First-principles data

NbW2CrAsP (No. 6), superlattice, 2/2 stacking / rev-vdW-DF2 (remark: doubtful: it includes the strain energy of another functional's geometry) / formation energy: -0.2 eV per atom
CsCl-type KCl / r2SCAN+D3(BJ) / longitudinal speed of sound in a polycrystal: 4.328 km/s / transverse speed of sound in a polycrystal: 2.485 km/s / elastic Debye temperature: 277.4 K [experiment: KCl (rock salt, Fm-3m): longitudinal speed of sound = 3.947 km/s (single crystal, 298 K, Hill average of single-crystal elastic constants, ultrasonic pulse); KCl (sylvite, Fm-3m): transverse speed of sound = 2.18 km/s (isotropic polycrystal average), Debye temperature = 230 K]
ordered ZnS0.5Se0.5 (No. 26) / PET-MAD-S 1.6 (machine-learned potential) / volume: 21 Å³ per atom
MoSe2, sheet, two monolayers stacked with a 180° twist, selenium above molybdenum / PET-OMAD-S+D3(BJ) (machine-learned potential) / binding energy of the two layers: 0.839 J/m²
Mg2RbAgF6 (P4/mmm), 1 + 1 superlattice / PBE / mean electron effective mass: 0.63 electron masses
Mg3SbAs (No. 10), superlattice, 1/1 stacking / WC / calculated band gap: 0.4 eV
alpha-BeCl2 (Ibam) / PBE+D3(BJ) / density: 2.002 g/cm³ / mean distance to the nearest neighbour: 2.026 Å / lattice constant a: 5.202 Å / lattice constant b: 9.826 Å / lattice constant c: 5.188 Å / mean distance from Cl to its 2 nearest neighbours: 2.026 Å [experiment: density = 1.899 g/cm³ (α' (metastable, orthorhombic body-centred, SiS2 type)), a = 5.285, b = 9.807, c = 5.227 Å (diffraction, on the paper's own axes)]
Pb3CdSe2S2 (R3m), 2 + 2 superlattice / PBEsol / calculated band gap: 0.4 eV
zinc blende AlP (No. 216) / revPBE / hole mass (harmonic mean over directions): 0.348 m_e
WS2, sheet, 180°-twisted bilayer with S in the hollow position / revPBE / ionization potential: 5.2 eV
KNaH2O2 (Pm) / PBE (remark: doubtful) / hole mass (harmonic mean over directions): 1.921 m_e / highest zone-centre vibration of the computed cell: 3722 cm⁻¹
Li2TaSbS6 (No. 146), superlattice, 2/2 stacking / PBEsol / formation energy: -0.7 eV per atom
CuAu-ordered Al0.5Ga0.5N (No. 115), superlattice, 1/1 stacking / r2SCAN / hole mass (harmonic mean over directions): 0.536 m_e
Li2NbBiO6 (No. 148), superlattice, 1/1 stacking / PW91 (remark: doubtful: it includes the strain energy of another functional's geometry) / formation energy: -1.9 eV per atom
Zr2CN (No. 164), superlattice, 1/1 stacking / TPSS / density of states within about 0.4 eV of the Fermi level: 0.339 states/eV per atom
CrMoN2 (No. 194) / PBEsol / lattice constant a: 2.741 Å / lattice constant c: 10.85 Å / density: 8.279 g/cm³ / mean distance to the nearest neighbour: 2.050 Å / mean distance from Cr to its 6 nearest neighbours: 2.014 Å
LaYCF (No. 156), superlattice, 3/3 stacking / PET-MAD-S 1.6 (machine-learned potential) / bulk modulus: 75 GPa
Ge2SiCAs4O2 (No. 1), superlattice, 1/1 stacking / PBEsol / volume: 18 Å³ per atom
InGaS2, sheet, two layers, parallel, S over Ga / HSE06+D3(BJ) (remark: doubtful) / ionization potential: 6.2 eV
Ce2TeI2, sheet, 2L, θ = 180°, I atop I / PBE+D3(BJ) / net magnetic moment: 0.5 μB per atom
CuPt-ordered In0.5Ga0.5P / MACE-MPA-0 (machine-learned potential) / volume: 24 Å³ per atom
MoWSe2Te2 (No. 187), superlattice, 1/1 stacking / LDA / calculated band gap: 0.6 eV
half-Heusler TiNiSi / TASK / calculated band gap: 1.0 eV
NiAuMgZn (No. 123), superlattice, 1/1 stacking / MACE-MPA-0 (machine-learned potential) / volume: 15 Å³ per atom